{"formula": "AcN", "sg": "Fm-3m", "xc": "HSE06 hybrid DFT", "heat of formation [eV/atom]": -1.10}
{"formula": "sinoite (disilicon dinitride oxide)", "experiment": "volume = 11.81 Å³/atom (diffraction)", "xc": "r2SCAN, at 300 K with vibrations", "r2SCAN volume at 300 K including vibrational effects [A^3/atom]": 11.96}
{"formula": "lithium nickel silicide Li₂NiSi", "sg": "F4̄3m", "case": "compare: mixture", "xc": "RPBE against the same mixture relaxed again", "RPBE energy relative to the mixture of competing phases [meV atom⁻¹]": 31}
{"formula": "Mg₇K₇H₈F₁₃", "sg": "P4̄m2", "xc": "r2SCAN meta-GGA", "heat of formation [eV/atom]": -2.35}
{"formula": "iron germanium sulfide (Fe₂GeS₄)", "sg": "Pnma", "case": "(101) facet", "xc": "r2SCAN meta-GGA", "surface energy [J/m2]": 0.49}
{"formula": "MoLi₂SiN₄", "sg": "I4̄", "xc": "r2SCAN meta-GGA", "magnetic moment [μ_B/atom]": 0.00}
{"formula": "intermetallic BaSrSn", "sg": "Pnma", "xc": "r2SCAN meta-GGA", "heat of formation [eV/atom]": -0.79}
{"formula": "lanthanum cobalt tin antimonide LaCo₄Sn₃Sb₉", "sg": "R3", "case": "temperature: 300, bands: hse06, doping: 19", "xc": "Boltzmann transport with scattering in proportion to the density of states (r2SCAN's bands fitted to HSE06's, with spin-orbit coupling)", "S (n_e = 10¹⁹ cm⁻³, T = 300 K, τ⁻¹ ∝ DOS) [uV/K]": -265, "Seebeck coefficient α at n_h = 10¹⁹ cm⁻³ and T = 300 K with relaxation time τ ∝ 1/DOS [uV/K]": 25}
{"formula": "Cu3Ta4O12", "sg": "Im-3", "xc": "r2SCAN+U", "crystal density [g cm⁻³]": 8.47, "energy above the lowest-energy combination of other phases [meV atom⁻¹]": 23, "Fermi-level density of states [per eV per atom]": 0.40}
{"formula": "LaTiTaO6", "sg": "P312", "xc": "HSE06 hybrid DFT", "calculated smallest direct band-gap energy E_g,dir [eV]": 5.32, "calculated band gap in the presence of spin-orbit coupling [eV]": 5.15}
{"formula": "CaMnAlF7", "sg": "P2/m", "case": "(101) surface", "xc": "DFT (PBEsol)", "surface energy [J/m2]": 0.48}
{"formula": "Mg2SeS", "sg": "R3m", "xc": "r2SCAN meta-GGA", "shear modulus of elasticity [GPa]": 19, "modulus of elasticity [GPa]": 52}